PET-OMat-S (machine-learned potential) gives tetragonal HfTi5Cr2N8 in I4/mmm, no. 139 (remark: not the ground state) a Voigt–Reuss–Hill shear modulus of 135.0 GPa, a VRH Young's modulus of 342.0 GPa, a highest phonon frequency at q = 0 for the cell used in the calculation of 636.5 1/cm, a mixing energy relative to Ti3CrN4 and Hf3CrN4 in the P4/mmm structure of 10.17 meV atom⁻¹, a Poisson's ratio (Hill) of 0.267 and a speed of sound (longitudinal, polycrystalline) of 7.939 km s⁻¹.
SevenNet-0 (machine-learned potential) gives monoclinic Ag2In2SeS3 in C2, no. 5 a Voigt–Reuss–Hill shear modulus of 11.47 GPa, a VRH Young's modulus of 31.82 GPa, a highest phonon frequency at q = 0 for the cell used in the calculation of 285.0 1/cm, a mixing energy relative to AgInSe2 and AgInS2 in the I-42d structure of 1.901 meV atom⁻¹, a Poisson's ratio (Hill) of 0.387 and a speed of sound (longitudinal, polycrystalline) of 3.561 km s⁻¹.
EAM (force field) gives Co2Al3 in C2/m a Voigt–Reuss–Hill shear modulus of 41.00 GPa, a VRH Young's modulus of 107.5 GPa and a Poisson's ratio (Hill) of 0.311.
PET-OMat-S (machine-learned potential) gives ScGaAl2N4 in Pmm2 a Voigt–Reuss–Hill shear modulus of 156.1 GPa and a VRH Young's modulus of 377.5 GPa.
PBEsol+D3 gives cubic KNa3H4 in Pm-3m, no. 221 a Voigt–Reuss–Hill shear modulus of 16.06 GPa, a VRH Young's modulus of 37.80 GPa, a mixing energy relative to NaH and KH in the Fm-3m structure of 49.14 meV atom⁻¹, a Poisson's ratio (Hill) of 0.177, a speed of sound (longitudinal, polycrystalline) of 5.274 km s⁻¹ and a S-wave velocity of the polycrystalline material of 3.305 km s⁻¹.
PET-OMat-S+D3(BJ) (machine-learned potential) gives hexagonal In2SeS in P6_3mc, no. 186 a Voigt–Reuss–Hill shear modulus of 15.56 GPa, a VRH Young's modulus of 40.21 GPa, a C11 of 71.68 GPa, a C12 of 28.17 GPa, a C13 of 16.46 GPa and a C33 of 40.56 GPa.
MACE-MPA-0 (machine-learned potential) predicts that orthorhombic TaNb2C3 in Immm, no. 71 has a Voigt–Reuss–Hill shear modulus of 193.4 GPa, a VRH Young's modulus of 490.2 GPa, a Poisson's ratio (Hill) of 0.268, a speed of sound (longitudinal, polycrystalline) of 7.877 km s⁻¹, a S-wave velocity of the polycrystalline material of 4.438 km s⁻¹ and a Debye temperature from elastic constants of 654.0 K.
In experiments on CuInSe2 (I-42d), the shear modulus is 21.81 GPa (polycrystal, 295 K, from pulse-echo speeds of sound) and the Young's modulus is 58.94 GPa (polycrystal, 295 K, from pulse-echo speeds of sound). PET-OMat-S (machine-learned potential) gives CuInSe2 in R3m a Voigt–Reuss–Hill shear modulus of 19.14 GPa, a VRH Young's modulus of 50.86 GPa, a C11 of 86.77 GPa, a C12 of 41.60 GPa, a C13 of 26.35 GPa and a C33 of 85.35 GPa.
PET-MAD-S 1.6 (machine-learned potential) predicts that tetragonal Zr3CN2 in I4/mmm, no. 139 has a Voigt–Reuss–Hill shear modulus of 149.9 GPa, a VRH Young's modulus of 364.1 GPa, a C11 of 400.0 GPa, a C12 of 162.6 GPa, a C13 of 79.09 GPa and a C33 of 473.4 GPa.
PET-MAD-S 1.6 (machine-learned potential) predicts that orthorhombic CdHgMgZnSe4 in Aem2, no. 39 has a Voigt–Reuss–Hill shear modulus of 17.86 GPa, a VRH Young's modulus of 47.93 GPa, a highest phonon frequency at q = 0 for the cell used in the calculation of 285.6 1/cm and a mixing energy relative to CdHgZn2Se4 and CdHgMg2Se4 in the Pmm2 structure of 1.566 meV atom⁻¹.
MACE-MPA-0 (machine-learned potential) gives rhombohedral GaB3Sb3P in R3m, no. 160 a Voigt–Reuss–Hill shear modulus of 35.79 GPa, a VRH Young's modulus of 95.64 GPa, a highest phonon frequency at q = 0 for the cell used in the calculation of 453.5 1/cm, a mixing energy relative to GaB3P4 and GaB3Sb4 in the P-43m structure of 24.58 meV atom⁻¹, a Poisson's ratio (Hill) of 0.336 and a Vickers hardness H_V from an empirical formula of 5.405 GPa.
DFT (r2SCAN) predicts that orthorhombic GeSiO4 in C222_1, no. 20 has a Voigt–Reuss–Hill shear modulus of 32.73 GPa and a VRH Young's modulus of 62.71 GPa.